First-principles data

Li2AuIn (F-43m) by DFT-r2SCAN → cell length a 6.479 Å; vs expt.: a = 6.466 Å (diffraction)
RuAl(110) (clean surface), Mo atom (bonded to 6 F, and to Ru of the surface) of intact adsorbed MoF6, θ = 1.00 nm⁻² by r2SCAN ΔSCF on r2SCAN+rVV10 geometries (remark: not checked against measurements; partly dissociated, with a bond stretched by over 18%; at best metastable, as a reacted form is lower; less sure for a transition metal in a compound) → E_B(Mo 3d5/2) + Φ(adsorbate-free surface) − E_B(Mo 3d5/2 of Mo bonded to 6 F in gas-phase MoF6) -8.71 eV, initial-state Mo 3d5/2 binding energy shift (vs. Mo bound to 6 F in gaseous MoF6, work function of the adsorbate-free surface added) -4.08 eV, core-hole screening part of ΔE_B(Mo 3d5/2) relative to Mo coordinated by 6 F in MoF6(g), with the adsorbate-free work function Φ added -4.63 eV
short-circuited CoSi2(111)/Al0.67Sc0.33N(0001)/CoSi2(111) capacitor with a wurtzite film and Si-terminated electrodes, 8 cation planes thick, ordered alloy with zigzag chains of the rarer cation, fluorite-type CoSi2 strained to fit the film, abrupt single-domain model, polarized from bottom to top, with one N moved from the film's outermost layer into the electrode at the top interface, one per 83 Å², neutral cell, planes counted from the interface that the polarization points away from by r2SCAN+rVV10 (remark: not checked against measurements; an electrode reconstructed) → defect-induced band shift in cation layer 7 with respect to the Fermi level -0.13 eV, defect-induced band shift in cation layer 8 with respect to the Fermi level -0.05 eV
F at the Σ5 (001) twist grain boundary in bcc Mo, interstitial, 2.01 solute atoms per nm² by DFT-r2SCAN → nearest-neighbor F-Mo distance (shortest) 2.30 Å, Bader-analysis charge state of the fluorine solute (negative = electrons gained) -0.83 e, extra boundary-normal displacement of the grains compared with the clean boundary (positive = expansion) 0.10 Å
amorphous TiO2 surface with an OH density of 4.1 nm⁻², reaction O-H* + Ru(EtCp)2 → O-Ru(EtCp)* + EtCpH (Ru(EtCp)2 = bis(ethylcyclopentadienyl)ruthenium) at a full inhibitor layer of pyridine (bound by pyridine + H* → C5H6N*; 1.4 per nm²), less one molecule per cell,, surface cell area 1.46 nm², p = 10 Pa by transition-state theory on r2SCAN+rVV10 (remark: not checked against measurements; one patch of a glass that a learned potential made; with estimated vibrations) → log10 of the net turnover frequency in s⁻¹ at 150 °C, neglecting competing reactions -11.0, log10 of the net turnover frequency in s⁻¹ at 250 °C, neglecting competing reactions -9.2, log10 of the net turnover frequency in s⁻¹ at 350 °C, neglecting competing reactions -7.9
Ni2Ge (Pnma), r2SCAN structure, axes b < a < c by r2SCAN + Boltzmann transport with a constant mean free path (remark: not checked against measurements) → transverse ordinary magnetoresistance Δρ/ρ_0 (three-axis mean, B × mean free path = 100 T·nm) 1.2 %, transverse ordinary magnetoresistance Δρ/ρ_0 (three-axis mean, B × mean free path = 1000 T·nm) 25 %, longitudinal orbital magnetoresistance Δρ/ρ at Bℓ = 100 T nm, averaged over three axes 0.75 %, longitudinal orbital magnetoresistance Δρ/ρ at Bℓ = 1000 T nm, averaged over three axes 15 %
GaAl7N8 (Cm), Co_i, ordered alloy, elemental reference states for all atomic chemical potentials by DFT-HSE06 (remark: a lower state may be missing; a hybrid suits this metal reservoir poorly; not checked against measurements) → E_form (E_F at midgap) 4.09 eV, thermodynamically stable charge state at E_F = E_VBM + E_g/2 1 e, formation energy at the VBM for charge state +3 0.02 eV, formation energy at the VBM for charge state +2 0.18 eV, formation energy at the VBM for charge state +1 1.47 eV, formation energy at the VBM for charge state 0 5.60 eV
reaction cyclo[CCHCHCHCHCH]* → cyclo[CCCHCHCHCH]* + H* on Si-terminated hexagonal MoSi2(10-11) by harmonic transition-state theory on r2SCAN+rVV10//rev-vdW-DF2 (remark: the same calculation in rev-vdW-DF2 missed its lab check on barriers) → log10 of the rate constant of the forward reaction in s⁻¹ at 200 °C 3.8, log10 of the rate constant of the forward reaction in s⁻¹ at 300 °C 5.3, log10 of the rate constant of the forward reaction in s⁻¹ at 400 °C 6.4, log₁₀(k_−1/s⁻¹), reverse step, per site with θ = 1 for each reacting adsorbate, T = 300 °C 0.2
amorphous mixed oxide of indium, gallium and zinc in the atomic proportions 4:1:1, O atom (bonded to 3 In and 1 Zn at 2.14 to 2.19 Å) (the lower in coupling of 2 such), defect-free quenched configuration #2 by LAK on r2SCAN geometries (remark: such values missed their lab check; a learned potential made the glass) → ¹⁷O QCC (C_Q) 2.92 MHz
diamond (C), (Ge_C–O_C) defect complex, charge 0, atom: O with 2 C at 1.41 Å and 1 Ge at 1.76 Å, part of the defect by HSE06 ΔSCF on r2SCAN geometries (remark: such values missed their lab check) → O 1s core-level binding energy shift relative to interstitial O in charge state 0 1.35 eV
fluorine interstitial defect in a-In-Zn-O, In/Zn = 1/1, charge -1, as a fluoride ion, with F bonded to Zn at 2.15 Å, In at 2.17 Å, Zn at 2.29 Å, Zn at 2.42 Å by DFT-r2SCAN (remark: a learned potential made the glass) → harmonic frequency of the defect's highest localized mode with the host clamped 357 cm^-1, Bader charge of that F -0.80 e
amorphous InGaZnO4 of low density (5.24 g/cm³), In atom (neighbours O at 2.12, 2.13, 2.20, 2.22, 2.24 and 2.40 Å; nearest metal Zn at 3.06 Å; 4.86 Å from the defect) at an O vacancy (charge +1; the missing O was bonded to 2 In and 1 Zn; nearest metals In at 2.0 Å, In at 2.0 Å, Zn at 2.2 Å, Zn at 3.1 Å and Ga at 3.1 Å) by HSE06 on r2SCAN geometries (remark: not checked against measurements; a learned potential made the glass; this method's Ga and In couplings were 30 to 70% too small in two measured radicals; the isotropic part lacks core polarization; this form is never the stable one in HSE06) → isotropic hyperfine interaction with the indium-115 nucleus 95.0 MHz, ¹¹⁵In hyperfine interaction along the principal axis of weakest coupling 93.0 MHz, principal value of A(¹¹⁵In) with the second-largest magnitude 93.0 MHz, principal hyperfine parameter A_ii of ¹¹⁵In (largest in magnitude) 98.0 MHz
otherwise H-covered Si(001)-2×1, band of the bend of GeH bonded to two Si (the lower in wavenumber of 2 such; one mode per cell) at the reacting site after the step Cl* + H* → HCl(g) (with both atoms from the first of two neighbouring top atoms that aren't dimerised (SiH-Cl and GeH-H); each site atom also has an outer H), 2.4 nm² cell by r2SCAN+rVV10 (remark: not checked against measurements; this method's intensities are noisy on Si and Ge, and weak ones by twofold or more; the product may have lower forms) → surface-normal component of the infrared intensity per cell 0.0 km/mol
surface reaction Al(CH3CH(CH2)CH3)3(ads) + TiF4(ads) → Al(CH3CH(CH2)CH3)3F(ads) + TiF3(ads) on Al-terminated Al3Ti(110) by harmonic transition-state theory on optB88-vdW//rev-vdW-DF2 (remark: the same calculation in rev-vdW-DF2 missed its lab check on barriers; the saddle is only one stage's, and another may be higher; DFT didn't follow the whole path) → log10 of the forward rate constant in s⁻¹ at 200 °C, per site at unit coverages 0.6, log10 of the forward rate constant in s⁻¹ at 300 °C, per site at unit coverages 2.8, log10 of the forward rate constant in s⁻¹ at 400 °C, per site at unit coverages 4.4, log₁₀(k_−1/s⁻¹), reverse step, per site with θ = 1 for each reacting adsorbate, T = 300 °C 3.4
clean (100)-oriented TiN surface, reaction RuCp2 → C10H9Ru* + H* (by C-H scission, with the H going to the surface's N; RuCp2 = bis(cyclopentadienyl)ruthenium) at a full inhibitor layer of butanethiol (bound by BuSH → C4H9S* + ½ H2; 5.6 per nm²), less one molecule per cell,, simulation cell cross-section 1.78 nm² by r2SCAN+rVV10 (remark: an unconfirmed saddle; other bonds change too; the reference layer relaxed to a lower form) → atoms-in-molecules (AIM) charge of the reacting Ti atom at the transition state 1.91 e, atoms-in-molecules (AIM) charge of the reacting N atom at the transition state -1.73 e, atoms-in-molecules (AIM) charge of the reacting C atom at the transition state -0.48 e, atoms-in-molecules (AIM) charge of the reacting H atom at the transition state 0.36 e
gas-phase dissociative ionization e⁻ + MoCl5(SMe2) → MoCl5 + Me2S⁺ + 2 e⁻ by B2GP-PLYP-D3(BJ)//ωB97X-D3(BJ) (remark: not checked against measurements) → 0 K thermochemical limit for the reaction 9.51 eV
H-covered Si(110) surface, apart from the reacting sites, reaction GeH4(g) → GeH3* + H* (dissociative adsorption) at two bonded surface atoms (bare Ge and bare Ge), periodic surface cell, 1.25 nm² by transition-state theory on r2SCAN+rVV10 (remark: this method missed its lab check on barriers) → log₁₀ of the rate of crossing the barrier from the gas, per free site, in s⁻¹, at p = 1 Torr and T = 400 °C -0.5, log₁₀ of the rate of crossing the barrier from the gas, per free site, in s⁻¹, at p = 1 Torr and T = 600 °C 0.4, log₁₀ of the rate of crossing the barrier from the gas, per free site, in s⁻¹, at p = 1 Torr and T = 800 °C 1.0, log₁₀ of the rate of crossing the barrier from the gas, per free site, in s⁻¹, at p = 1 Torr and T = 1000 °C 1.4, log10 of the rate coefficient in s⁻¹ for crossing the barrier out of the adsorbed state at 400 °C 6.7, log10 of the rate coefficient in s⁻¹ for crossing the barrier out of the adsorbed state at 600 °C 8.0
HF + Si(OH)3(OSiF3) reaction yielding SiF3(OH) + SiF(OH)3 in water, purely implicit solvation in pure water, undissociated molecules at 1 M by ωB97M-V/C-PCM//B3LYP-D4 (remark: checked against only a few measurements) → Gibbs free energy of reaction at 25 °C -31.2 kJ mol⁻¹
Mo3Al (Pm-3n), Mo on Al's site paired with one Al vacancy by DFT-PBEsol (remark: the same calculation in r2SCAN missed its lab check on diffusion in compounds) → E_f,eff (300 °C, stoichiometric composition) 4.47 eV
gaseous [Y(NEt2)3]2 by PBE0-D3(BJ) → r_min(Y–N), centre to ligand 2.161 Å, upper end of the range of central Y to ligand N distances 2.395 Å, IAO charge on the central Y 1.20 e, atoms-in-molecules (AIM) charge of the central Y atom 2.10 e, distance between the two central atoms 3.534 Å
bare Au(111), ordered monolayer of the thiol C12H26S (R-SH → RS* + ½ H2, R = dodecyl) by BEEF-vdW on rev-vdW-DF2 geometries (remark: this kind of calculation missed its lab check; without the metal adatoms that real thiolates bind; without the herringbone reconstruction) → most favourable monolayer density in terms of energy per molecule (of 3.92, 4.58 and 5.49) 4.58 molecules/nm²
TiAl (P4/mmm), N_i migration, 1 bar N2 atmosphere, fastest transport direction, lying in the (001) plane, ideal dilute solution assumed, compound formation excluded by r2SCAN + harmonic transition-state theory (remark: not checked against measurements; run without spin, though r2SCAN would give the crystal moments; reaching this path from the most stable site may cost more; beyond the dilute limit, so only a formal value) → base-10 logarithm of the permeability in atoms per meter per second at 100 °C 19.6, base-10 logarithm of the permeability in atoms per meter per second at 400 °C 18.8, base-10 logarithm of the permeability in atoms per meter per second at 800 °C 18.5
Ag (Fm-3m), adsorbed atomic Cl on the (111) surface, unreconstructed, with the A step (close-packed, with a square microfacet), on the vicinal (557) surface with terraces 14.1 Å wide, one Cl per 8.6 Å of step, with Cl at the step, bonded to 2 Ag of the step's edge by DFT-PBEsol → z − z(unrelaxed step edge) 1.62 Å, Δx from the unrelaxed step edge (+x towards the lower terrace) 0.90 Å, shortest Cl-Ag interatomic distance 2.45 Å
interstitial N in a Pt(111)/m-HfO2(010)/Pt(111) stack, interface 1, 1.2 Å from the electrode's surface plane, 9.4×10¹³ /cm² by DFT-PBEsol (remark: one site in one model; not checked against measurements) → E_f(E_F,electrode) relative to molecular N2 0.04 eV
amorphous mixed oxide of indium, gallium and zinc in the atomic proportions 4:2:3, In atom (bonded to 6 O; 3.81 Å from the defect) at an O vacancy holding one H (charge +1; as H on metal; the missing O was bonded to 2 In and 2 Ga; nearest metals Ga at 1.8 Å, Ga at 2.1 Å, In at 2.5 Å, In at 2.5 Å and Zn at 3.2 Å) by DFT-r2SCAN (remark: such values missed their lab check, which had only other elements; a learned potential made the glass) → ¹¹⁵In quadrupole coupling C_Q (eQV_zz/h) 174 MHz, quadrupolar asymmetry 0.40
gas-phase reaction SiH2Br2 + HF → SiHFBr2 + H2 by ωB97M(2)//PBE0-D3(BJ) → reaction enthalpy at 298 K -124.5 kJ mol⁻¹
gas-phase reaction MnBr2 → MnBr + Br by PBE0-D3(BJ) → bond dissociation enthalpy at 298 K 377.7 kJ mol⁻¹, entropy change of the reaction at 298 K and 1 bar 128 J/(mol K)
Ge–Si bond cleavage in Ge(OH)3-SiH3 (a cluster model of SiGe) by HF in aqueous solution, plus 3 explicit H2O, etchant conc. 1 M, proceeding associatively by PBE0-D3(BJ)/SMD//B3LYP-D4 (remark: this method missed its lab check; the change with temperature is unreliable; ωB97M-V's barriers for Ge and SiGe are far above those from measured etch rates) → log10(k_Eyring/s⁻¹) per bond at 80 °C with 1 mol/L etchant -12.7
amorphous Al2O3 with 7.2 OH per nm², reaction [C5HF6O2]* + Mo(CO)6 → [C5HF6O2]Mo(CO)5* + CO at a full inhibitor layer of hexafluoroacetylacetone (enol) (bound by Hhfac + OH* → C5HO2F6* + H2O; 2.7 per nm²), less one molecule per cell,, 1.11 nm² cell, gas at 10 Pa by transition-state theory on ωB97M-V//r2SCAN+rVV10 (remark: not checked against measurements; one patch of a glass that a learned potential made; the slab has a lower form; with estimated vibrations) → Arrhenius activation energy referenced to the adsorbed state at 250 °C 1.63 eV, log10 of the forward rate constant from the adsorbed state (s⁻¹) at 250 °C -3.5, decadic logarithm of the reverse reaction rate constant, k in s⁻¹, at 250 °C 12.1, log10 of the reactive sticking coefficient at 250 °C -15.3
OH-terminated amorphous SiO2 (4.1 OH nm⁻²), C atom (in C2H6Al; bonded to 3 H and Al; one of 2 alike) of reacted AlMe3 (split into C2H6Al (on O) and CH3 (on Si)), θ = 0.69 nm⁻² by PBEsol ΔSCF on r2SCAN+rVV10 geometries (remark: its lab check passed, but had no case like this; one small patch, and a learned potential made the glass; the surface is metastable, as it has a lower form; other products may be lower) → BE(C 1s) relative to E_vac of the surface prior to adsorption (single-line experimental calibration) 288.89 eV
an O vacancy near the interface of amorphous SiO2 on amorphous InGaZnO4, 3.1 Å into the amorphous InGaZnO4 from interface 2, total charge 0, reaction: the O vacancy + H2 → 2 H on its cations by DFT-r2SCAN (remark: one path at one site in one model; an end point may not be fully relaxed; more than one step, with one saddle converged; not checked against measurements) → transition-state energy relative to the isolated neutral site and gas-phase H2 1.29 eV
zinc-blende BN, C_i, 1 × 10²⁰ cm⁻³ defects in the +1 charge state, 1 unpaired electron each, excluding scattering by free carriers by r2SCAN + T-matrix and Boltzmann transport (remark: this method missed its lab check on dopants that give free carriers; the defect's scattering is probably a little low; leaves out scattering by the defect's spin or reorientation) → reduction in lattice thermal conductivity at 300 K 53 %, increase in thermal resistivity at 300 K 1.4 m K/kW